Calculated properties

tetragonal SnGeO<sub>4</sub> (#113), substitutional silver on the tin site, 1 in 4 by PBEsol0 (remark: doubtful) → calculated widest gap near the Fermi level 0.958 eV, net spin moment of the cell 0.000 μB, largest spin moment on one atom 0.000 μB
tetragonal MgTa<sub>2</sub>O<sub>6</sub> (#136) by GGA-PBEsol → calculated widest gap near the Fermi level 2.874 eV, calculated gap between filled and empty levels 2.874 eV; vs measured: optical gap = 4.28 eV (at an unstated temperature, from the absorption edge in transmission, on a single crystal)
monoclinic Cd<sub>2</sub>As<sub>3</sub>I (#15), substitutional sulfur on the iodine site, 1 in 6 by GGA-PBE → calculated widest gap near the Fermi level 0.759 eV, calculated gap between filled and empty levels 0.000 eV
MoO3-II (P21/m), N substituting for O (2-fold site), 8.33% N by LDA → calculated widest gap near the Fermi level 0.978 eV, calculated gap between filled and empty levels 0.047 eV; vs measured: undoped MoO3 (Pnma): band gap = 2.9 eV (direct)